Computed values

Compound & Symmetry & System & Theory & Remark & Result & measured \\
\hline
monoclinic YClBr2 & C2/m & +2.25% biaxial strain in the (001) plane & rVV10 & - & average volume per atom 34.5 Å³/atom & - \\
Zr5MoSi4 & P4/m & - & PET-OMAD-S (machine-learned potential) & without LO-TO splitting & top zone-centre optical mode 410 cm⁻¹ & - \\
orthorhombic CClN & Pmmn & at 3 GPa & LDA & - & average volume per atom 14.8 Å³/atom & CClN (Pmmn) at ambient pressure: volume 21.63 Å³/atom (diffraction) \\
orthorhombic RuGe2 & Pnnm & - & HSE06 & - & average volume per atom 16.4 Å³/atom & - \\
Co3PdMn4 & Im-3m & - & r2SCAN & - & average volume per atom 12.5 Å³/atom & - \\
rhombohedral Nb2Ru3Sn2 & R3m & - & mBEEF & - & average volume per atom 17.2 Å³/atom & - \\
Sn7Ge & I-42m & - & SCAN+rVV10 & - & formation energy per atom 0.09 eV per atom & - \\
Mg2Cd3S5 & Imm2 & +1% biaxial strain in the (100) plane & r2SCAN & - & static dielectric constant κ 7.9 & - \\
tetragonal Ta2Pd3Ru3Si4 & I4/mmm & - & r2SCAN & - & density ρ 10.89 g/cm3; avg. NN distance rNN 2.544 angstrom; cell length a 4.088 angstrom; lattice parameter c 20.02 angstrom; mean nearest-neighbour (NN) distance of ruthenium for a coordination number of 13 2.747 angstrom; mean nearest-neighbour (NN) distance of palladium for a coordination number of 13 2.747 angstrom & - \\
Mg3ZnN & Pm-3m & - & SevenNet-0 (machine-learned potential) & without LO-TO splitting & top zone-centre optical mode 300 cm⁻¹ & - \\
In4Sb3Se & I-42m & - & HSE06 & - & theoretical bandgap 0.00 eV & - \\
pyrite-type CoPS & - & - & r2SCAN & - & formation energy per atom -0.62 eV per atom & - \\
cubic Sc3FeO & Pm-3m & -1.5% biaxial strain in the (111) plane, other dimensions held & AM05 & - & density of states N(E) averaged over approximately EF ± 0.2 eV 1.175 states/eV per atom; spin polarisation near the Fermi level 17.05 %; largest atomic spin magnetic moment 2.219 Bohr magnetons & - \\
D1a WNi4 & - & +2% uniaxial strain along [100] & OFR2 & - & average volume per atom 11.3 Å³/atom & unstrained WNi4 (I4/m): volume 11.67 Å³/atom (diffraction) \\
monoclinic K3MgZnBiO6 & C2 & - & MS1 & doubtful: it includes the strain energy of another functional's geometry & formation energy per atom -1.56 eV per atom & - \\
rhombohedral Pb4MgS5 & R-3m & at 0.5 GPa & HISS & without LO-TO splitting & top zone-centre optical mode 299 cm⁻¹ & - \\
trigonal Mg2LaAs2 & P-3m1 & - & PBEsol & without LO-TO splitting & top zone-centre optical mode 274 cm⁻¹ & - \\
Ga2PSb & R3m & -1.2% uniaxial strain along [0001] & r2SCAN & - & density of states N(E) averaged over approximately EF ± 0.2 eV 0.019 states/eV per atom; energy difference ΔE with respect to the unstrained lattice 1.471 meV per atom; uniaxial tensile stress (negative in compression) -1.608 GPa & - \\
orthorhombic Ga3AlP2Sb2 & Cmm2 & +3% uniaxial strain along [001] & PBEsol & - & average volume per atom 24.5 Å³/atom & - \\
monoclinic Ba4Cd2Bi3As & Cm & - & HSE06 & - & theoretical bandgap 0.41 eV & - \\
HfAlC2 & P4/mmm & - & PBEsol & - & density of states N(E) averaged over approximately EF ± 0.2 eV 0.599 states/eV per atom; Fermi-surface average of vF 4.376 10⁵ m/s; shear modulus (VRH average) 113.6 GPa; isotropic Young's modulus in the Voigt–Reuss–Hill (VRH) scheme 288.1 GPa; single-crystal elastic constant C11 387.4 GPa; single-crystal elastic constant C12 143.0 GPa & - \\
monoclinic LaLu3N2Se2F2 & Cm & +1% biaxial strain in the (010) plane, other dimensions held & HSE06 & - & theoretical Eg^dir 2.692 eV & - \\
orthorhombic TaSi2 & Fddd & - & PBEsol & - & density of states N(E) averaged over approximately EF ± 0.2 eV 0.303 states/eV per atom & - \\
tetragonal Au5Ni & P4/mmm & - & PBEsol & - & lowest ω_opt(Γ) (< 0 if imaginary) 46.55 cm⁻¹ & - \\